[B3LYP] Heusler Co2VGa: lattice constant a = 5.805 Å; vs expt.: a = 5.779 Å
[r2SCANh] magnesium boride (MgB4) (space group Pnma): lattice constant a = 5.466 Å, lattice constant b = 4.372 Å, lattice constant c = 7.404 Å; vs expt.: a = 5.464, b = 4.428, c = 7.472 Å (diffraction, on the paper's own axes)
[GGA-PBEsol] Tl2CeP2S7 (space group P21/c): lattice constant a = 9.224 Å, lattice constant b = 6.662 Å, lattice constant c = 20.361 Å, cell angle β = 108.53 degrees
[HSEsol] iron bromide (FeBr2) (space group P-3m1): lattice constant a = 3.737 Å, lattice constant c = 6.534 Å; vs expt.: a = 3.78 Å (CdI2 type)
[HSE06] alpha-CdSO4: lattice constant a = 6.516 Å, lattice constant b = 4.808 Å, lattice constant c = 4.836 Å; vs expt.: a = 6.558, b = 4.698, c = 4.719 Å (diffraction, on the paper's own axes)
[vdW-DF3-opt2] zinc-blende CuCl: lattice constant a = 5.365 Å; vs expt.: a = 5.41 Å (zincblende (B3), 298 K)
[BLYP] potassium tantalum oxide (KTaO3) (space group Pm-3m): lattice constant a = 4.057 Å; vs expt.: a = 3.99 Å (perovskite, cubic perovskite cell)
[r2SCANh] zircon-type YAsO4: lattice constant a = 7.052 Å, lattice constant c = 6.281 Å; vs expt.: a = 7.044, c = 6.248 Å (zircon)
[RPBE] ZrSi2 (space group Cmcm): lattice constant a = 3.722 Å, lattice constant b = 14.900 Å, lattice constant c = 3.696 Å; vs expt.: a = 3.706, b = 14.735, c = 3.672 Å (diffraction, on the paper's own axes)
[r²SCAN] alpha-Li2O: lattice constant a = 4.573 Å; vs expt.: a = 4.62 Å (fluorite, X-ray diffraction)
[revPBE+D3] CeOs4P12 (space group Im-3): lattice constant a = 7.992 Å; vs expt.: a = 8.063 Å (filled skutterudite, LaFe4P12 type)
[rev-vdW-DF2] rhombohedral BiI3: lattice constant a = 7.564 Å, lattice constant c = 20.775 Å; vs expt.: a = 7.522, c = 20.73 Å (trigonal, D0_5 type)
[r2SCAN+rVV10] tetragonal ZrO2: lattice constant a = 3.594 Å, lattice constant c = 5.202 Å; vs expt.: a = 3.596, c = 5.177 Å (diffraction)
[GGA-PBEsol] olivine-type Cd2GeO4 (space group Pnma): lattice constant a = 11.179 Å, lattice constant b = 6.572 Å, lattice constant c = 5.213 Å; vs expt.: a = 11.12, b = 6.57, c = 5.19 Å (diffraction, on the paper's own axes)
[r2SCAN0] β-pyrochlore KOs2O6: lattice constant a = 10.034 Å; vs expt.: a = 10.101 Å (cubic beta-pyrochlore, X-ray diffraction)
[vdW-DF2] cubic perovskite KMnF3: lattice constant a = 4.274 Å; vs expt.: a = 4.19 Å